1. hexagonal ZrS₂ (P6₃mc), (0001)-plane biaxial strain: +0.5%: rev-vdW-DF2 average electron effective mass 0.67 mₑ
2. trigonal Al₂Ti₄CN (P3̄1m), at 5 GPa: r²SCAN average volume per atom 13 Å^3/atom
3. trigonal WVS₃Se (P3m1): PBEsol+DMFT largest persistent d-electron local moment in the paramagnet 0.501 μB, max. instantaneous d moment 1.817 μB, mass enhancement m*/m 1.488
4. orthorhombic TaYN₂O (Fmmm): SCAN (remark: doubtful) average electron effective mass 0.42 mₑ
5. rhombohedral Zn₂Hg₃Mg₂S₇ (R3m): SevenNet-0 (machine-learned potential) bulk modulus B 53 GPa
6. monoclinic Mn₃SO₈ (P2): GGA-PBEsol (remark: not the ground state) average volume per atom 9 Å^3/atom
7. orthorhombic InAgS (Ima2): r²SCAN+D3(BJ) E_form -0.2 eV per atom
8. rhombohedral GaCuSi₂O₆ (R3), (0001)-plane biaxial strain: +1%: GGA-PBEsol (remark: doubtful: the gap is so narrow that the bands may be inverted) reciprocal of the direction-averaged inverse hole effective mass 3.841 mₑ
9. tetragonal Ca₄AsSe₂Cl (I4/mmm): SCAN+rVV10 (remark: doubtful) average electron effective mass 0.41 mₑ
10. rhombohedral IrLiF₆ (R3̄m): HSE computed energy gap 1.7 eV
11. Ta2TiWN2 (P21/m): SevenNet-0 (machine-learned potential) (remark: without LO-TO splitting) maximum zone-center phonon frequency (no LO-TO splitting) 511 cm-1
12. Na2TaBiO6 (R3): MACE-MPA-0 (machine-learned potential) bulk modulus B 114 GPa
13. trigonal In₂AlN₂P (P3m1): GGA-PBEsol average volume per atom 16 Å^3/atom
14. triclinic HfCu₂Cs₂Se₄ (P1): r²SCAN energy per atom referenced to the C222-ordered phase with 100% unlike pairs 103.9 meV per atom
15. tetragonal GaCuSr₂O₃S (P4/nmm), +3.6% [001]/[110] shear strain: HSE computed smallest valence-to-conduction band gap at the same k-point 2.033 eV, reciprocal of the direction-averaged inverse hole effective mass 0.989 mₑ, strain energy 3.603 meV per atom, shearing stress 2.175 GPa; vs expt.: unstrained GaCuSr2O3S (P4/nmm): band gap 2.43 eV (powder, diffuse reflectance)
16. monoclinic Zr₆C₃N (C2): SOGGA average DOS within approximately ±0.2 eV of the Fermi level 0.477 states/eV per atom
17. GeSi7 (Cm), -1.6% biaxial strain in the (010) plane: LDA computed smallest valence-to-conduction band gap at the same k-point 0.792 eV
18. monoclinic BiAlSe (P2₁/m): LDA average volume per atom 28 Å^3/atom
19. FeAl12 (Im-3): mBEEF average DOS within approximately ±0.4 eV of the Fermi level 0.312 states/eV per atom
20. tetragonal CdCuAgSiSe₄ (I4̄): GGA-PBEsol E_form -0.3 eV per atom
21. rhombohedral Sn₄HgPt₂ (R3̄m): r²SCAN ρ_calc 10.80 g cm⁻³, ⟨dNN⟩ 2.787 Å, a 4.518 Å, mean bond length between the Hg site and its 8 nearest neighbours 3.041 Å
22. tetragonal Pt₉Fe₇ (I4/mmm): r²SCAN (remark: not the ground state) average volume per atom 14 Å^3/atom
23. monoclinic In₂O₃ (C2/m), (001)-plane biaxial strain: -1.5%: r²SCAN d_max from In to its first coordination shell 2.445 Å, relative change in the (001) interplanar spacing 1.317 %
24. CuPt-ordered Ga₂PAs, at 1.5 GPa: LDA computed smallest valence-to-conduction band gap at the same k-point 1.028 eV; vs expt.: GaP0.5As0.5 (alloy, F-43m): smallest direct gap 2.04 eV (polycrystal, 1e+17 carriers per cm³, 300 K, electroreflectance)
25. VNi3Se4 (P-42m): MS0 average DOS within approximately ±0.2 eV of the Fermi level 1.002 states/eV per atom
26. monoclinic C₈H₂₀AuF₆N₄P (C2/m), at 2 GPa: rVV10 computed smallest valence-to-conduction band gap at the same k-point 3.419 eV
27. monoclinic NbAlLu₂O₇ (Cm): SCAN (remark: doubtful: it includes the strain energy of another functional's geometry) E_form -3.5 eV per atom
28. monoclinic Mg₂Pb₃S₅ (C2/m): HSE computed smallest valence-to-conduction band gap at the same k-point 1.836 eV
29. TiTaRu2Si4 (P4mm): PET-OMat-S (machine-learned potential) E_form -0.4 eV per atom
30. tetragonal Al₄Ta₂Zr (I4/mmm): SG4 computed energy gap 0.0 eV
31. tetragonal Ni₄Co₅ (I4/mmm), +0.75% [001]/[110] shear strain: r²SCAN average DOS within approximately ±0.2 eV of the Fermi level 0.915 states/eV per atom, spin polarization P close to the Fermi level -70.78 %, maximum site-projected spin moment 1.886 μB
32. triclinic Sr₁₀N₄SeS₃ (P1), (010)-plane biaxial strain: -2%: HSE computed smallest valence-to-conduction band gap at the same k-point 1.792 eV, reciprocal of the direction-averaged inverse hole effective mass 1.752 mₑ, strain energy 7.047 meV per atom, mean biaxial stress (tension positive) -2.275 GPa